Computed values

| crystal | space group | case | functional | remark | atomic volume [Å³ per atom] | observed |
|---|---|---|---|---|---|---|
| Hg3K6O | No. 12 | - | HSE03 | - | 39.4 | - |
| LiPSr | No. 187 | +1.2% biaxial strain in the (11-20) plane | hybrid DFT (HSE06) | - | 22.8 | - |
| CuSiO3 | Pmma | -1% biaxial strain in the (001) plane | r²SCAN+D3(BJ) | not the ground state | 11.2 | unstrained CuSiO3 (R-3): volume 15.50 Å³/atom (diffraction) |
| chalcopyrite CuAlSe2 | I-42d | -1% biaxial strain in the (100) plane | DFT (r2SCAN) | - | 21.4 | unstrained CuAlSe2 (I-42d): volume 21.54 Å³/atom (diffraction) |
| B11 TiAu | P4/nmm | - | DFT (r2SCAN) | - | 16.8 | TiAu (Pm-3m): volume 17.23 Å³/atom (diffraction) |
| Ag2AsS3 | No. 44 | - | TM | doubtful: it relaxed to a cell whose proportions differ from the given one's by over 8% | 21.7 | - |
| TiMoGe2Si2 | F222 | - | DFT (r2SCAN) | - | 14.6 | - |
| K3O9SbTa2 | No. 164 | - | MACE-MPA-0 (machine-learned potential) | - | 13.0 | - |
| CSi3 | No. 115 | +0.8% biaxial strain in the (001) plane | DFT (r2SCAN) | - | 14.9 | - |
| O3Sr2Zn | No. 71 | - | DFT (r2SCAN) | - | 15.0 | - |
| H6NaRuY | No. 216 | -2.4% biaxial strain in the (111) plane | PET-OMAD-S (machine-learned potential) | - | 9.0 | - |
| Te8Ti3Zr | No. 166 | - | DFT (LDA) | - | 26.6 | - |
| AlP2Tl | No. 122 | - | HSE03 | - | 23.6 | - |
| SiGe | P21 | -3% uniaxial strain along [100] | Tersoff (force field) | - | 19.6 | - |
| Li2S3Si | No. 36 | - | DFT (LDA) | - | 18.6 | - |
| iron telluride | No. 194 | - | r²SCAN+rVV10 | - | 19.5 | volume 17.67 Å³/atom (diffraction) |
| L13 CuPt3 | - | - | MACE-MPA-0 (machine-learned potential) | - | 14.8 | - |
| As8Ge4MgZn3 | No. 1 | - | hybrid DFT (HSE06) | - | 23.3 | - |
| FeNi2RuY4 | No. 139 | -1.5% biaxial strain in the (110) plane | PET-OMat-S (machine-learned potential) | - | 18.8 | - |
| AlCuGa | No. 216 | - | mBEEF | - | 15.6 | - |
| Ti2VSi2Ge | Cmmm | - | DFT (r2SCAN) | - | 14.3 | - |
| B6ScTi2 | No. 191 | - | DFT (PBEsol) | - | 8.8 | - |
| AgCu2Mg | No. 139 | - | MACE-MPA-0 (machine-learned potential) | - | 15.0 | - |
| Ta3N5 | Cmcm | - | DFT (r2SCAN) | - | 12.8 | volume 12.73 Å³/atom (diffraction) |